First-principles data

r2SCANh run on CsKMgPb (P21/m), Rb substituting for Cs, 25% Rb finished: theoretical widest gap in the density of states around E_F = 0.564 eV, theoretical HOMO-LUMO gap = 0.564 eV
HSE03 run on V3Ru (Cmcm), (001) surface, 4.2 Å film finished: workfunction = 4.5 eV
OFR2 run on VMo₂TaS₈ (Pmm2), Nb_{Mo} (site 2 of 2), 1 in 4 (remark: doubtful: it includes the strain energy of another functional's geometry) finished: substitutional energy = -0.5 eV
HSE06 run on Ir3PtAl4 (P4/mmm), (110) surface, 10.3 Å film finished: workfunction = 5.1 eV
GGA-PBEsol run on WCr (001) (Imma), 4.3 Å film finished: workfunction = 4.7 eV
GGA-PBEsol run on β-ZnP₂, In_{Zn} (site 1 of 2), 1 in 8 finished: substitutional energy = 1.1 eV
r2SCAN+D3(BJ) run on Ba₂CaUO₆ (010) (P2₁/c), 9.1 Å film finished: E_vac − E_VBM = 4.9 eV
HSE06 run on anticotunnite Mg₂Si (001), 8.0 Å film finished: theoretical energy gap = 0.0 eV [lab value: bulk Mg2Si (Fm-3m): band gap = 0.77 eV (extrapolated to 0 K)]
r2SCAN+rVV10 run on NiWO4 (P2/c), Al substituting for Ni, 1 in 4 (remark: not the ground state) finished: total spin magnetic moment of the cell = 5 μ_B, maximum local spin moment = 1.565 μ_B
HSE06 run on RuCo₂Ni₃Al₆ (P2/m) (remark: doubtful) finished: heat of formation = -0.7 eV per atom
optB88-vdW run on CaSn₂S₅ (Pmmn) finished: hole effective mass m_h* harmonically averaged over directions = 0.777 mₑ
r²SCAN run on Sc₅PtNi₄ (110) (P4/mmm), 8.9 Å film finished: mean nearest-neighbour distance = 2.592 Å, extent of the slab's atomic coordinates along the surface normal = 7.007 Å, shortest interatomic distance = 2.501 Å